Computed values

When TaIrAl$_{2}$ (space group I$\bar{4}$m2, tetragonal) is calculated with DFT-PBEsol, the a-axis length is 3.865 angstrom, the c-axis lattice parameter is 8.091 angstrom, the mass density is 11.73 g cm⁻³, the average distance from each atom to its closest neighbor is 2.733 angstrom, the shortest center-to-vertex distance in the Al coordination polyhedron is 2.733 angstrom and the longest Al bond length in the first coordination shell is 2.798 angstrom.
When TaCoP (space group Pnma, orthorhombic) is calculated with DFT-PBE, the a-axis length is 6.110 angstrom, the unit-cell edge length b is 3.596 angstrom and the c-axis lattice parameter is 6.954 angstrom.
We ran PBE+D3(BJ) on TiCl$_{4}$ (space group P2/c, monoclinic) (-0.8% (001) biaxial strain) and found that its a-axis length is 6.060 angstrom, its unit-cell edge length b is 7.158 angstrom, its c-axis lattice parameter is 5.919 angstrom, its mass density is 2.571 g cm⁻³, its average distance from each atom to its closest neighbor is 2.256 angstrom and its shortest center-to-vertex distance in the Cl coordination polyhedron is 2.188 angstrom. As measured, unstrained TiCl4 (P21/c) has a density of 2.06 g/cm³ (solid state).
We ran DFT-PBE on Cd$_{2}$SSe (space group P$\bar{4}$m2, tetragonal) (+1.5% (110) biaxial strain) and found that its a-axis length is 4.279 angstrom, its c-axis lattice parameter is 12.30 angstrom, its mass density is 4.956 g cm⁻³, its average distance from each atom to its closest neighbor is 2.624 angstrom, its shortest center-to-vertex distance in the S coordination polyhedron is 2.590 angstrom and its longest S bond length in the first coordination shell is 2.592 angstrom.
We ran DFT-PBEsol on Li$_{2}$PdO$_{2}$ (space group Immm, orthorhombic) and found that its a-axis length is 2.988 angstrom, its unit-cell edge length b is 3.776 angstrom, its c-axis lattice parameter is 9.077 angstrom, its mass density is 4.939 g cm⁻³, its average distance from each atom to its closest neighbor is 1.951 angstrom and its shortest center-to-vertex distance in the Li coordination polyhedron is 1.933 angstrom. As measured, Li2PdO2 (Immm) has a = 2.975, b = 3.74, c = 9.354 Å (diffraction, on the paper's own axes) and a density of 4.85 g/cm³ (Li2CuO2 type, single crystal, X-ray density, single-crystal X-ray diffraction).
We ran DFT (LDA) on MnFe$_{2}$Ni (space group P4/mmm, tetragonal) (uniaxially strained by +2% along [001]) (remark: doubtful) and found that its a-axis length is 2.392 angstrom, its c-axis lattice parameter is 7.033 angstrom, its mass density is 9.296 g cm⁻³, its average distance from each atom to its closest neighbor is 2.392 angstrom, its shortest center-to-vertex distance in the Mn coordination polyhedron is 2.392 angstrom and its longest Mn bond length in the first coordination shell is 2.414 angstrom.
When TiCo$_{2}$Al$_{2}$ (space group I4mm, tetragonal) is calculated with DFT-PBEsol, the a-axis length is 2.805 angstrom, the c-axis lattice parameter is 15.81 angstrom, the mass density is 5.863 g cm⁻³, the average distance from each atom to its closest neighbor is 2.464 angstrom, the shortest center-to-vertex distance in the Ti coordination polyhedron is 2.508 angstrom and the longest Ti bond length in the first coordination shell is 3.009 angstrom.
When W$_{2}$Mo$_{2}$Se$_{5}$Te$_{3}$ (space group P3m1, trigonal) is calculated with PBE+D3(BJ), the a-axis length is 3.360 angstrom, the c-axis lattice parameter is 26.23 angstrom, the mass density is 8.658 g cm⁻³ and the average distance from each atom to its closest neighbor is 2.584 angstrom.
We ran DFT-PBEsol on TiSiO$_{4}$ (space group Cmmm, orthorhombic) (+0.75% (001) biaxial strain) and found that its a-axis length is 6.285 angstrom, its unit-cell edge length b is 6.341 angstrom, its c-axis lattice parameter is 2.774 angstrom, its mass density is 4.204 g cm⁻³, its average distance from each atom to its closest neighbor is 1.831 angstrom and its shortest center-to-vertex distance in the O coordination polyhedron is 1.807 angstrom.
We ran DFT-PBEsol on GaAlNP (space group P3m1) and found that its a-axis length is 3.501 angstrom, its c-axis lattice parameter is 5.816 angstrom, its mass density is 3.812 g cm⁻³, its average distance from each atom to its closest neighbor is 2.035 angstrom, its shortest center-to-vertex distance in the Ga coordination polyhedron is 2.099 angstrom and its longest Ga bond length in the first coordination shell is 2.338 angstrom.
We ran DFT-PBE on scheelite-type SrMoO$_{4}$ (uniaxially strained by +1% along [001]) and found that its a-axis length is 5.456 angstrom, its c-axis lattice parameter is 12.32 angstrom, its mass density is 4.486 g cm⁻³, its average distance from each atom to its closest neighbor is 1.928 angstrom, its shortest center-to-vertex distance in the Mo coordination polyhedron is 1.786 angstrom and its longest Mo bond length in the first coordination shell is 1.786 angstrom. Experimentally, unstrained SrMoO4 (I41/a) has a density of 4.662 g/cm³ (298 K). Experimentally, unstrained SrMoO4 (scheelite, I41/a) has a = 5.36, c = 11.94 Å.
When Ti$_{3}$NbCo$_{8}$ (space group R3m, rhombohedral) (-1.5% (11$\bar{2}$0) biaxial strain) is calculated with DFT-PBEsol, the a-axis length is 4.618 angstrom, the c-axis lattice parameter is 22.47 angstrom, the mass density is 8.391 g cm⁻³ and the ε$_{⊥}$ (normal to the (11$\bar{2}$0) plane) is 1.112 %.